According to r²SCAN+rVV10, from the optical spectrum, the indium tin tantalum oxide In2SnTa2O6 (No. 148) has an ωp,intra of 2.55 eV. According to r²SCAN+rVV10, CdAl22SiSb24 (P-42m) has an atomic volume of 29.3 Å3/atom. According to r²SCAN, KSrLaTe7 (Cmcm) has a hyperbolic bandwidth of 2.52 eV, a C* of 17, a CIE 1976 lightness (L*) of 84, an a* value of -3, a b* of 17 and a smallest principal value of ħω_p of 0.02 eV. At the r²SCAN+rVV10 level, BaCu2GeSe4 (No. 152) shows an E_f of -0.84 eV/atom. According to Meep, on r²SCAN with the gap of HSE06, 3R-WSe2 has an extinction ratio of the wire grid at 365 nm of 39.1 dB and a WGP transmission T (λ = 365 nm) of 59 %. According to HSE06, Ba2Al6SnTe12 (C2) has a calculated band-gap energy (incl. SOC) of 2.16 eV. At the the Boltzmann equation for a metal (r²SCAN, scaled by Ziman's formula, with PBEsol's spin-orbit correction) level, the magnesium hafnium hydride MgHfH4 (No. 166) (spin-orbit: if heavy) shows a phonon-limited resistivity at 77 K from the Ziman formula (r2SCAN, including any spin-orbit correction) of 2.64 uOhm cm. At the r²SCAN level, NiAs-type PtPb shows an E_f of -0.31 eV/atom. As measured, it has a formation enthalpy of -69 kJ/mol, or -0.36 eV per atom (give or take 0.034, by direct synthesis calorimetry). According to r²SCAN+U, the vanadium oxide V3O7 (No. 15) has a compression modulus of 83 GPa. According to r²SCAN+rVV10, Ba3Ag2Si2Te8 (No. 122) (temperature: 300) has a lattice thermal conductivity κL in the c direction at 300 K from the phonon BTE with the r2SCAN functional of 0.36 W/(m·K). At the derived from AMSET without the carriers' screening of phonons (r²SCAN's bands fitted to HSE06's, with spin-orbit coupling), and from the phonons' Boltzmann equation (r²SCAN+rVV10) level, the cesium palladium carbide Cs2PdC2 (No. 164) (temperature: 300) shows a dimensionless figure of merit at 600 K, optimised over electron concentration, with the phonon thermal conductivity scaled from 300 K of 0.16. At the r²SCAN+rVV10 level, scheelite ZrGeO4 shows a shear modulus G of 100 GPa and an E-modulus of 263 GPa.